First-principles data

When Cd3HgSe2Te2 (P3m1) is calculated with PET-OMat-S (machine-learned potential), the volume is 33.2 Å³/atom.

When ZrWN (P31m) is calculated with r2SCAN+rVV10, the volume is 13.7 Å³/atom.

We ran HSE on Fr2KBiH2F4 (I4/mmm) and found that its volume is 23.1 Å³/atom.

We ran BEEF-vdW on Heusler GdInPd2 and found that its volume is 20.6 Å³/atom. Experimentally, GdInPd2 (Fm-3m) has a volume of 19.27 Å³/atom (diffraction).

When zinc-blende beryllium sulfide (F-43m) is calculated with rev-vdW-DF2, the volume is 14.4 Å³/atom.

We ran LDA on Ta5Nb (P4/mmm) and found that its volume is 17.3 Å³/atom.

We ran r2SCAN+D3(BJ) on HfSe2Te2Zr (P-3m1) ((0001) in-plane biaxial strain of -1%) and found that its volume is 27.5 Å³/atom.

We ran rev-vdW-DF2 on Ga2Se2SrTe2 (Cccm) and found that its volume is 30.7 Å³/atom.

We ran r2SCAN+D3(BJ)-ATM on O6SeTe (R-3) (+2.4% [0001] uniaxial strain) and found that its volume is 10.4 Å³/atom.

We ran r2SCAN+D3(BJ)-ATM on GeHfN4Sn2 (Cm) (+3% [010] uniaxial strain) and found that its volume is 15.5 Å³/atom.

When NiTe5 (P2/m) is calculated with PET-OMat-S (machine-learned potential), the volume is 29.2 Å³/atom.

We ran PET-OMat-S (machine-learned potential) on silicon carbide (C2/m) and found that its volume is 10.9 Å³/atom. Experiment gives SiC (R3m) a volume of 10.36 Å³/atom (diffraction).

When Tl3PO4 (P63) is calculated with GGA-PBEsol, the volume is 19.5 Å³/atom.

When ErKS2 (R-3m) is calculated with GGA-PBEsol (remark: not the ground state), the volume is 24.8 Å³/atom. When ErKS2 (R-3m) is measured, the volume is 25.17 Å³/atom (296 K, diffraction).

We ran vdW-DF2 on LaLuO6Y2 (P3m1) ((0001) in-plane biaxial strain of -0.5%) (remark: doubtful: the cell isn't fully relaxed) and found that its volume is 15.0 Å³/atom.

We ran r²SCAN on As6GaIn5 (P31m) and found that its volume is 27.5 Å³/atom.

We ran r²SCAN on ordered In0.25Al0.75As (I-42m) and found that its volume is 24.1 Å³/atom.

When ordered Cd0.5Hg0.5S (I-42d) is calculated with PET-MAD-S 1.6 (machine-learned potential), the volume is 25.8 Å³/atom.

We ran vdW-DF-cx on AlFS (P3m1) and found that its volume is 19.4 Å³/atom.

We ran PET-OMat-S (machine-learned potential) on Ga5InP6 (Pmm2) and found that its volume is 21.7 Å³/atom.

We ran HISS on Co3Fe2Mn (P4/mmm) ((110) in-plane biaxial strain of -2.4%) and found that its volume is 11.6 Å³/atom.

When GeMgZn (F-43m) is calculated with AM05, the volume is 18.6 Å³/atom.

When AuGa (Pnma) is calculated with HSE (remark: doubtful: it relaxed to a cell whose proportions differ from the given one's by over 8%), the volume is 17.7 Å³/atom. Measurements on AuGa (Pnma) find a volume of 17.14 Å³/atom (diffraction).

When Lu6S12W (R-3) is calculated with r²SCAN, the volume is 22.2 Å³/atom.

We ran HSE on CaCdAsH (P63mc) and found that its volume is 20.4 Å³/atom.

We ran vdW-DF2 on Mg2O3Zn (P3m1) (at p = 3 GPa) and found that its volume is 12.3 Å³/atom.

We ran vdW-DF-C09 on SrAl2 (I41/amd) and found that its volume is 26.9 Å³/atom.

When 1T-hafnium diselenide (at p = 3 GPa) is calculated with r2SCAN+D3(BJ), the volume is 23.3 Å³/atom.

We ran BEEF-vdW on Ga2AlAs3 (I-4m2) (at 1 GPa) and found that its volume is 23.6 Å³/atom.

We ran GAM on Fe2Si2Y (Fmmm) and found that its volume is 14.1 Å³/atom.

When Hf2SSe5Zr (Cm) ((001) in-plane biaxial strain of -1%) is calculated with r2SCAN+D3(BJ), the volume is 24.5 Å³/atom.

We ran GGA-PBEsol on ordered In0.75Ga0.25As (P-4m2) ((110) in-plane biaxial strain of -0.75%) and found that its volume is 26.6 Å³/atom.